First-principles data

compound & method & average volume per atom [Å³ per atom] & measured \\
\hline
hexagonal gallium nitride & r2SCAN0 & 11 & volume = 11.52 Å³/atom (diffraction) \\